Compound & Symmetry & Theory & Cell volume per atom [Å3/atom] & experiment \\
\hline
LiCa2Si3 & Pnnm & r²SCAN & 22 & volume = 21.59 Å³/atom (diffraction) \\
hexagonal rhodium platinum zinc silicide (RhPtZn4Si2) & P-6m2, No. 187 & r²SCAN & 15 & - \\
orthorhombic Sc12Co5Al intermetallic & Immm, No. 71 & r²SCAN & 19 & - \\
rhombohedral FrGeCl3 & R3m, No. 160 & r²SCAN+rVV10 & 31 & - \\